Nb4Co3 [P6/mmm]; hybrid DFT (HSE06); volume: 14.2 Å³ per atom
Mg2Hg2ZnTe5 [R3m], R3m order with 25% unlike pairs; PET-OMAD-S (machine-learned potential); volume: 32.8 Å³ per atom
PbGeP2 [I-42d]; DFT (r2SCAN); volume: 23.9 Å³ per atom
cadmium cyanamide [P6₃/mmc, No. 194]; DFT (r2SCAN); volume: 13.3 Å³ per atom; vs expt.: CdCN2 (R-3m): volume = 13.10 Å³/atom (diffraction)
Hg₅ZnS₂Te₄ [P3m1, No. 156]; SOGGA; volume: 29.9 Å³ per atom
CuMnO₂ [P-1, No. 2], uniaxial [100] strain of -1%; hybrid DFT (HSE06); volume: 11.6 Å³ per atom; vs expt.: unstrained CuMnO2 (C2/m): volume = 11.38 Å³/atom (diffraction)
Ti₃Te [Pm-3n, No. 223]; PET-MAD-S 1.6 (machine-learned potential); volume: 17.3 Å³ per atom
InTiTe₂ [P4/mmm, No. 123]; SevenNet-0 (machine-learned potential); volume: 27.5 Å³ per atom
W₂Pt₄Ni₃ [C2/m, No. 12], uniaxial [100] strain of +2.4%; PET-OMat-S (machine-learned potential); volume: 14.1 Å³ per atom
TaNi₆Si [P4/mmm, No. 123]; PET-OMat-S (machine-learned potential); volume: 11.5 Å³ per atom
Sr2CaLaNi8 [R3m], at 12 GPa; DFT (r2SCAN); volume: 14.5 Å³ per atom
AgCuCl₆ [R-3, No. 148], at 1.5 gigapascals; DFT (r2SCAN); volume: 21.2 Å³ per atom
FeB-type manganese monoboride [Pnma, No. 62]; DFT (r2SCAN); volume: 8.3 Å³ per atom; vs expt.: volume = 8.59 Å³/atom (300 K, diffraction)
ordered Na₀.₅Li₀.₅BC [P-6m2, No. 187], uniaxial [0001] strain of +3%; CHGNet 0.3.0 (machine-learned potential); volume: 9.0 Å³ per atom
chalcopyrite silver thiogallate, biaxially strained by -1.6% in the (110) plane; PET-OMat-S (machine-learned potential); volume: 21.7 Å³ per atom; vs expt.: unstrained AgGaS2 (I-42d): volume = 21.30 Å³/atom (diffraction)
Mg₂ZnS₂Te [P3m1, No. 156]; SevenNet-0 (machine-learned potential); volume: 20.2 Å³ per atom
W5Ta [P4/mmm]; rMS-RPBEl; volume: 16.1 Å³ per atom
mercury(II) tungstate [Cmcm, No. 63]; DFT (PBEsol); volume: 13.5 Å³ per atom; vs expt.: HgWO4 (C2/c): volume = 13.47 Å³/atom (295 K, diffraction)
Nb₂VN₃ [Cm, No. 8]; DFT (PBEsol); volume: 9.8 Å³ per atom
Fe2Co3Pt2Ni [Pmm2]; DFT (PBEsol); volume: 11.9 Å³ per atom
PbNb₆S₁₆ [Amm2, No. 38]; DFT (r2SCAN); volume: 23.1 Å³ per atom
ordered MgMo₀.₇₅W₀.₂₅N₂ [Imm2, No. 44], biaxially strained by -2% in the (001) plane; DFT (r2SCAN); volume: 9.4 Å³ per atom
Sc2Se3 [Pnma]; r2SCAN+rVV10; volume: 21.1 Å³ per atom
W3NbSe8 [P-6m2]; GFN1-xTB (tight binding); volume: 18.6 Å³ per atom